First-principles data

tetragonal BaMgSn (P4/nmm) by DFT (PBEsol) -> formation energy -0.62 eV per atom
tetragonal MgSmSn (I4/mmm), elements: metals by r2SCAN meta-GGA -> E_form of the lowest-energy stoichiometric antisite pair 2.02 eV
monoclinic Ag6Bi5Cl36Cs12I (C2/m) by HSEsol -> D_calc 4.20 g/cm³, formation energy ΔEcp relative to the most competing phases 14 meV per atom
monoclinic As2Se2Te (C2/m) by G0W0@r2SCAN (with r2SCAN's spin-orbit coupling added) -> theoretical direct QP gap (G₀W₀+SOC) 1.10 eV, theoretical offset of the smallest direct gap above the band gap in G0W0 with SOC 0.13 eV
hexagonal BCo4Y(10-10) surface (P6/mmm) by RPBE (remark: on the YCo side of (10−10), nearest to Co) -> DFT-RPBE N2 dissociation barrier starting from the gas-phase molecule 0.09 eV
trigonal B2HfN2O9Sn3Ti2 (P3) by HSE06 hybrid DFT -> theoretical minimum direct band gap 2.87 eV, theoretical band-gap energy (incl. SOC) 2.44 eV
monoclinic Ba8K8Nb7ReS32 (Pm) by r2SCAN meta-GGA -> cell volume per atom 29.2 Å³/atom
scheelite-type BaO4W by r2SCAN meta-GGA -> energy of the self-trapped electron level below the conduction band edge 2.50 eV, electron self-trapping energy 1.01 eV
Sr2AlSbO6 (Fm-3m) by r2SCAN meta-GGA -> shear modulus μ 118 GPa, Young's modulus 290 GPa
orthorhombic BMg2O5Sc(201) surface (Pbam) by HSE06, as a correction to r2SCAN -> IP (HSE06) 7.07 eV, depth of the HSE06 conduction band minimum below the vacuum level 0.47 eV
rhombohedral IO6Rb3Sr (R3) by r2SCAN meta-GGA -> D_calc 4.47 g/cm³, formation energy ΔEcp relative to the most competing phases 7 meV per atom, cohesive energy (E_coh) 3.61 eV per atom
monoclinic Al2O13TaV3 (C2/m) by r2SCAN meta-GGA -> magnetic moment 0.00 μ_B/atom
trigonal Sb4Se6Te3 (P-3m1) by r2SCAN+rVV10 -> formation energy -0.16 eV per atom
tetragonal Fe4Hg2Ti5 (I4/mmm) by r2SCAN meta-GGA -> cell volume per atom 15.2 Å³/atom
cubic Fe2MnSi (Fm-3m) by r2SCAN meta-GGA -> formation energy -0.18 eV per atom
monoclinic O6TiW2 (P21/c) by HSE06 hybrid DFT -> theoretical minimum direct band gap 1.05 eV, theoretical band-gap energy (incl. SOC) 0.85 eV
orthorhombic Y2TiO5 (Pnma) by HSE06 hybrid DFT -> magnetic moment 0.00 μ_B/atom
TaF4 (I4/mmm) by r2SCAN+D4 -> maximum atomic magnetic moment μ_max 0.34 μB, magnetisation μ0M 0.00 T, ferromagnetic stabilization energy relative to the lowest competing magnetic order -118 meV per magnetic atom
tetragonal Mg7NiO8(201) surface (P4/mmm) by r2SCAN+U -> specific surface energy 1.49 J m-2
orthorhombic GaO4V (Immm) by r2SCAN meta-GGA -> theoretical band-gap energy 2.64 eV
monoclinic BiLiMoO6Sr(10-2) surface (P21) by r2SCAN meta-GGA -> specific surface energy 0.56 J m-2
andradite (Ca3Fe2O12Si3) by r2SCAN+U -> cell volume per atom 11.0 Å³/atom [observed: volume 10.96 Å³/atom (diffraction)]
orthorhombic BC2Ti2V (Cmcm) by r2SCAN meta-GGA -> cell volume per atom 9.9 Å³/atom
orthorhombic Nb3Sc2Si4 (Cmcm) by r2SCAN meta-GGA -> magnetic moment 0.00 μ_B/atom